| crystal | symmetry | system | method | theoretical band gap [eV] | experiment |
|---|---|---|---|---|---|
| orthorhombic CdZnGeS4 | Imma, no. 74 | - | RPBE+D3 | 0.17 | - |
| rhombohedral antimony tritelluride (Sb2Te3) | R-3m, no. 166 | isolated sheet, 1 layer thick | DFT-HSE06 | 1.03 | bulk Sb2Te3 (layered quintuple-layer structure, R-3m): band gap = 0.2 eV (scanning tunneling spectroscopy) |